Calculations on Li2O6PTa in R3, No. 146 with MACE-MPA-0+D3(BJ) (machine-learned potential) yield a volume of 10 Å³ per atom.
With DFT (PBE), we obtain for Pb2ZrTiO6 in P4/mmm a volume of 14 Å³ per atom.
With PET-OMAD-S (machine-learned potential), we obtain for AgPd2Ti in Fm-3m, No. 225 a volume of 15 Å³ per atom.
With DFT (PBEsol), we obtain for cubic AlP (biaxially strained by +0.8% in the (111) plane) a volume of 21 Å³ per atom.
With PBE+U, we obtain for Ge2Na2Ni2O7 in Ama2, No. 40 a volume of 14 Å³ per atom.
With r2SCAN meta-GGA, we obtain for Ca2NaO10V3 in P4/mmm, No. 123 a volume of 12 Å³ per atom.
In experiments on InSb (F-43m), the volume is 34.12 Å³/atom (diffraction). With PBE+D3(BJ), we obtain for wurtzite InSb in P63mc a volume of 35 Å³ per atom.
Calculations on MgO6Sn2Zn in R3, No. 146 with MACE-MPA-0 (machine-learned potential) yield a volume of 12 Å³ per atom.
Calculations on CSi3 in P3m1, No. 156 with vdW-DF-C09 yield a volume of 15 Å³ per atom.
Calculations on Al2C4Mo3Ti3 in P-3m1, No. 164 with r2SCAN meta-GGA yield a volume of 13 Å³ per atom.
When unstrained I2OSr2 (Ibam) is measured, the volume is 31.09 Å³/atom (173 K, diffraction). Calculations on I2OSr2 in Ibam, No. 72 (biaxially strained by -0.5% in the (100) plane) with DFT (PBE) yield a volume of 33 Å³ per atom.
With DFT (PBE), we obtain for Zn8S2Se3Te3 in Pm (-1.5% biaxial strain in the (001) plane) a volume of 24 Å³ per atom.
With PBE+D3, we obtain for Cd5MgS2Se4 in P3m1, No. 156 a volume of 27 Å³ per atom.
Calculations on Al4As3Sb in P-43m, No. 215 (uniaxial strain ε = +3% along [001]) with CHGNet 0.3.0+D3(BJ) (machine-learned potential) yield a volume of 24 Å³ per atom.
Calculations on Rb4Cd2CS2 in P4/mmm with DFT (PBE) yield a volume of 31 Å³ per atom.
Calculations on Pb6SSe5 in C2/m with PET-OMat-S (machine-learned potential) yield a volume of 30 Å³ per atom.
Calculations on Al2GaInO6 in Cm, No. 8 with DFT (PBE) yield a volume of 11 Å³ per atom.
With PET-OMat-S (machine-learned potential), we obtain for EuGaO3 in C2/m, No. 12 a volume of 14 Å³ per atom.
Experimentally, GeO2 (P42/mnm) has a volume of 9.26 Å³/atom (diffraction). With PET-MAD-S 1.6 (machine-learned potential), we obtain for beta-quartz GeO2 a volume of 16 Å³ per atom.
Calculations on Ti2ZrSnO8 in I-4 (-1.2% uniaxial strain along [001]) with rigid-ion Morse (force field) yield a volume of 11 Å³ per atom.
With DFT (PBE), we obtain for IrO8Ru2Ti in P2/m, No. 10 (uniaxial strain ε = -0.8% along [100]) a volume of 11 Å³ per atom.
Experimentally, Hg2O3Te (Pma2) at ambient pressure has a volume of 19.69 Å³/atom (diffraction). Calculations on Hg2O3Te in Pma2, No. 28 (pressurized to 2 GPa) with r²SCAN+D3(BJ) yield a volume of 18 Å³ per atom.
Calculations on Co6Ge6Ti in P6/mmm, No. 191 with DFT (PBE) yield a volume of 13 Å³ per atom.
Calculations on multilayer C2Ti3 MXene with PET-OMat-S (machine-learned potential) yield a volume of 12 Å³ per atom.
Calculations on Fe2O6PbSn in P4/mmm, No. 123 (pressurized to 1.5 GPa) with DFT (PBEsol) yield a volume of 11 Å³ per atom.
In experiments on InBi (P4/nmm), the volume is 29.88 Å³/atom (diffraction). With r2SCAN meta-GGA, we obtain for InBi in F-43m a volume of 39 Å³ per atom.
Calculations on Ge3O8Si in R-3, No. 148 (uniaxial strain ε = -0.8% along [1-100]) with rigid-ion Morse (force field) yield a volume of 9 Å³ per atom.
With r2SCAN meta-GGA, we obtain for CdCu in Pm-3m, No. 221 (biaxially strained by +1% in the (001) plane) a volume of 16 Å³ per atom.
With r2SCAN meta-GGA, we obtain for CNNbTa in P4/mmm, No. 123 (biaxially strained by -2.4% in the (100) plane) a volume of 11 Å³ per atom.
Experimentally, BiOI (P4/nmm) has a volume of 24.34 Å³/atom (295 K, diffraction). With r²SCAN+D3(BJ), we obtain for BiOI in Pnma a volume of 26 Å³ per atom.
Calculations on Al3AsPSb in P3m1, No. 156 with DFT (PBE) yield a volume of 25 Å³ per atom.
When N4Zr3 (I-43d) is measured, the volume is 10.94 Å³/atom (diffraction). Calculations on c-N4Zr3 with DFT (PBEsol) yield a volume of 11 Å³ per atom.